r2SCAN predicts that cadmium diarsenide (space group I4122, #98) (biaxially strained by +2% in the (001) plane, cell otherwise fixed) has a theoretical smallest valence-to-conduction band gap at the same k-point of 1.109 eV.
MACE-MPA-0 (machine-learned potential) gives HfZrSi2O8 (space group I-4m2) (-1.5% biaxial strain in the (001) plane) an E(ε) − E(0) of 5.891 meV/atom and a mean biaxial stress (tension positive) of -5.849 GPa.
PBE predicts that rock-salt ScN (space group Fm-3m) (+1.2% biaxial strain in the (001) plane) has a crystallographic density Dx of 4.206 g/cm³, a mean nearest-neighbour distance of 2.239 angstrom, a smallest first-neighbour distance of scandium of 2.239 angstrom, a distance from scandium to the furthest atom in its first coordination sphere of 2.280 angstrom and a strain perpendicular to the (001) plane of -0.622 %. In the lab, unstrained ScN (cubic, Fm-3m) shows a density of 4.21 g/cm³ (theoretical density).
CHGNet 0.3.0 (machine-learned potential) gives Ba2SrTi3O9 (space group Cmmm) (at 4 GPa) a volume per atom of 13 Å3/atom.
rev-vdW-DF2 gives chromium diselenide (space group P63/mmc, #194) (+1% (0001) biaxial strain) a lattice constant a of 3.227 angstrom, a cell length c of 12.68 angstrom, a crystallographic density Dx of 6.097 g/cm³, a mean nearest-neighbour distance of 2.432 angstrom, a smallest first-neighbour distance of chromium of 2.432 angstrom and a distance from chromium to the furthest atom in its first coordination sphere of 2.432 angstrom.
r2SCAN+rVV10 predicts that wurtzite gallium phosphide (space group P63mc, #186) (P = 1.5 GPa) has a H − H(P63/mmc) of -527.1 meV/atom.
PET-OMat-S (machine-learned potential) predicts that rock-salt sodium hydride (uniaxial strain ∥ [001]: -2.4%) has a volume per atom of 14 Å3/atom. When unstrained NaH (Fm-3m) is measured, the volume is 14.53 Å³/atom (diffraction).
r2SCAN predicts that KScPBr (space group R3m, #160) has an enthalpy of formation of -1.5 eV atom⁻¹.
LDA predicts that rock-salt lead telluride (+2% (001) biaxial strain) has a volume per atom of 33 Å3/atom. As measured, unstrained PbTe (Fm-3m) has a volume of 33.73 Å³/atom (diffraction).
PBEsol predicts that zinc germanium nitride (space group R3m, #160) (P = 5 GPa) has a minimum optical phonon frequency ω_min at the Γ point (imaginary modes negative) of 116.3 cm-1.
MS2 predicts that SnSi3 (space group P3m1, #156) (uniaxial strain ∥ [11-20]: -1.6%) (remark: doubtful: it includes the strain energy of another functional's geometry) has an E(ε) − E(0) of 4.650 meV/atom.
PBEsol gives TiRuIrAl (space group P4mm, #99) (P = 3 GPa) (remark: without LO-TO splitting) a highest Γ-point phonon frequency of 416 cm-1.